Pb<sub>2</sub>ZrSnO<sub>6</sub> in #25 by PBE => m<sub>e</sub>* 0.46 m₀
Fe4SnGe7 in Amm2, +2% biaxial strain in the (100) plane by PBEsol => a-axis length 4.884 angstrom, length of lattice vector b 8.566 angstrom, unit-cell parameter c 8.484 angstrom, density 7.958 g/cm3, average nearest-neighbor distance 2.518 angstrom, shortest Sn–X distance (X in the first shell) 2.651 angstrom
NbSiC2 in P3m1, P3m1 order with 25% unlike pairs by optB88-vdW => computed band gap E<sub>g</sub> 0.00 eV
Li<sub>2</sub>CuAlAs<sub>2</sub> in #160, at 5 GPa by PET-OMat-S (machine-learned potential) => volume 15.9 Å3/atom
Ru3IrO8 in C2/m, -1.5% biaxial strain in the (001) plane by r²SCAN => a-axis length 8.837 angstrom, length of lattice vector b 6.173 angstrom, unit-cell parameter c 4.583 angstrom, density 8.282 g/cm3, average nearest-neighbor distance 1.942 angstrom, shortest Ru–X distance (X in the first shell) 1.937 angstrom
WO3 in P4/nmm by LDA => density 7.034 g/cm3, average nearest-neighbor distance 1.834 angstrom, a-axis length 5.317 angstrom, unit-cell parameter c 3.872 angstrom, shortest W–X distance (X any atom) 1.775 angstrom; vs experiment: a = 5.25, c = 3.915 Å (tetragonal, above 700 °C); WO3 (P21/c): density 7.16 g/cm³
Mo<sub>2</sub>Te<sub>3</sub>S, sheet by rSCAN => computed band gap E<sub>g</sub> 1.22 eV
BN in #187, (0001)-plane biaxial strain: +4.5% by r²SCAN+rVV10 => volume 9.6 Å3/atom; vs experiment: unstrained BN (F-43m): volume 5.91 Å³/atom (diffraction)
InGa<sub>2</sub>Al<sub>2</sub>As<sub>5</sub> in #160 by PBEsol => computed band gap E<sub>g</sub> 0.36 eV
NiPt in #156, (11-20)-plane biaxial strain: -1.6% by PBE => average DOS within approximately ±0.2 eV of the Fermi level 1.514 states/eV per atom, near-E<sub>F</sub> spin polarization -59.90 %, maximum atom-resolved spin moment 0.800 μ_B, total energy per atom referenced to zero strain 7.965 meV per atom, ⟨σ<sub>∥</sub>⟩ (tension positive) -5.801 GPa; vs experiment: unstrained Ni0.5Pt0.5 (alloy, Fm-3m): ordered moment 0.28 μB (for Ni, magnetic diffuse neutron scattering)
Mg<sub>2</sub>SiGeO<sub>6</sub> in #146 by PBE => formation enthalpy -2.39 eV atom⁻¹
Ca2SiO4 in P21/c, -3% uniaxial strain along [100] by rigid-ion Morse (force field) => total energy per atom referenced to zero strain 4.586 meV per atom, uniaxial stress σ (positive in tension) -3.331 GPa
SnSi<sub>4</sub>C<sub>5</sub> in #160, (0001)-plane biaxial strain: +1% by PBE+D3 => computed lowest direct bandgap 2.808 eV
SrPbAsBr in #25 by PBE+D3 => volume 43.0 Å3/atom
PtCd<sub>2</sub>Zn in #123, -1% [001] uniaxial strain by PBEsol (remark: doubtful) => total energy per atom referenced to zero strain 0.234 meV per atom, uniaxial stress σ (positive in tension) -0.297 GPa
CdCO3 in Pnma, on the lattice of SrCO3 by HSE06@PBE => computed band gap E<sub>g</sub> 4.26 eV
WS<sub>2</sub>, sheet, +3.2% in-plane uniaxial strain perpendicular to the shortest lattice vector by HSE06@PBE => VBM depth below vacuum 5.88 eV
HfPt<sub>6</sub>Si<sub>6</sub> in #191 by LDA (remark: doubtful: it includes the strain energy of another functional's geometry) => formation enthalpy -0.43 eV atom⁻¹
In4Al3P3As4 in R3m by PBEsol => formation enthalpy -0.30 eV atom⁻¹
Mg<sub>6</sub>GaSn in #123 by SevenNet-0 (machine-learned potential) => min. optical phonon freq. at Γ (imag. as negative) 57.47 1/cm
Pb<sub>4</sub>HfO<sub>6</sub> in #167 by SevenNet-0 (machine-learned potential) => volume 16.7 Å3/atom
ZrSnSSe<sub>3</sub> in #156, (0001)-plane biaxial strain: +2.4% by rev-vdW-DF2 => hole eff. mass (directional harmonic avg.) 0.559 m₀, total energy per atom referenced to zero strain 11.05 meV per atom, ⟨σ<sub>∥</sub>⟩ (tension positive) 2.860 GPa
Ga<sub>3</sub>AlAs<sub>3</sub>Sb in #8, -1.6% [001] uniaxial strain by LDA => computed band gap E<sub>g</sub> 0.28 eV
Ge<sub>3</sub>Si in #186, sheared by +3% between the [0001] and [1-100] axes by WC (remark: doubtful: the gap is so narrow that the bands may be crossed or inverted) => computed band gap E<sub>g</sub> 0.06 eV
CdSn<sub>4</sub>S<sub>2</sub>Te<sub>3</sub> in #107 by PBEsol => formation enthalpy -0.31 eV atom⁻¹
TaSiC<sub>2</sub> in #156 by PBE => formation enthalpy -0.02 eV atom⁻¹
Hf<sub>6</sub>FeTeS in #174 by LAK => average DOS within approximately ±0.2 eV of the Fermi level 0.577 states/eV per atom
Sn<sub>2</sub>Ge<sub>2</sub>SeS<sub>2</sub>Te in #6, +0.8% [001] uniaxial strain by rev-vdW-DF2 => a-axis length 4.640 angstrom, length of lattice vector b 3.988 angstrom, unit-cell parameter c 11.25 angstrom, density 5.212 g/cm3, average nearest-neighbor distance 2.595 angstrom, shortest Te–X distance (X in the first shell) 2.885 angstrom
Al2Se3 in R3 by MS2 => computed band gap E<sub>g</sub> 1.82 eV; vs experiment: Al2Se3 (α): band gap 3.1 eV
InAlC in F-43m by optB88-vdW (remark: doubtful) => mean Fermi speed 10.19 10⁵ m/s
CoNi<sub>3</sub>Si<sub>8</sub> in #47, at 10 GPa by PBEsol => longest Co bond length in the first coordination shell 2.271 angstrom, volume change -5.207 %
K2NiF4-type Ca2GeO4 in I4/mmm, at 10 GPa by r²SCAN => volume 11.0 Å3/atom; vs experiment: Ca2GeO4 (Pnma) at ambient pressure: volume 14.46 Å³/atom (295 K, diffraction)